DFT results

Pb4C3Ge (Cm) / GGA-PBEsol / volume: 20.3 Å³ per atom
GaAl5P3As3 (P3m1), -2% biaxial strain in the (0001) plane / PET-OMat-S (machine-learned potential) / strain energy per atom: 9.480 meV/atom / avg. in-plane stress (+ = tension): -3.527 GPa
SnSi5 (P3m1) / GGA-PBE / Voigt–Reuss–Hill shear modulus: 48.08 GPa / polycrystalline Young's modulus (Hill): 118.5 GPa / elastic constant C11: 140.0 GPa / elastic constant C12: 44.91 GPa / elastic constant C13: 33.30 GPa / elastic constant C33: 163.0 GPa
Sr2HfTaO6 (P4/mmm) / GGA-PBE / volume: 13.8 Å³ per atom
1T-platinum diselenide, -1% biaxial strain in the (0001) plane / PBE+D3(BJ) / volume: 19.6 Å³ per atom [experimental value: unstrained PtSe2 (P-3m1): volume = 20.18 Å³/atom (diffraction)]
ordered Ga0.2Al0.8Sb (R3m) / GGA-PBE / CBM effective mass: 0.05 m_e
RuCo3GeSi3 (R3) / GGA-PBEsol / net magnetic moment μ: 0.10 μ_B/atom
Sc3CdC (Pm-3m) / GGA-PBEsol / lowest zone-center optical phonon frequency (negative if imaginary): 123.9 cm^-1
TaVS5 (I4mm), at 4 GPa / r²SCAN / near-Fermi-level density of states (DOS, window half-width ≈ 0.2 eV): 0.502 states/eV per atom
Sr3ZrHfTiO9 (Amm2), at 12 GPa / PET-OMat-S (machine-learned potential) / volume: 12.8 Å³ per atom
CoNiGeSi (P4mm) / LDA / volume: 11.6 Å³ per atom
CaZnAsI (Pmm2) / HSE06@PBE / calculated minimum direct band gap: 2.351 eV
HfNbC2 (Fd-3m) / LDA (remark: doubtful: it includes the strain energy of another functional's geometry) / heat of formation: -0.84 eV atom⁻¹
Mg5Zn2O7 (Immm) / r²SCAN / a-axis lattice constant: 2.986 Å / lattice parameter b: 4.217 Å / cell length c: 20.90 Å / theoretical density: 4.599 g cm⁻³ / mean distance to the closest neighbouring atom: 2.100 Å
MnBi2S4, sheet / WC / calculated band-gap energy: 0.76 eV
Ti3Co3GeSi2 (P-62m), at 12 GPa / TPSS / near-Fermi-level density of states (DOS, window half-width ≈ 0.2 eV): 0.694 states/eV per atom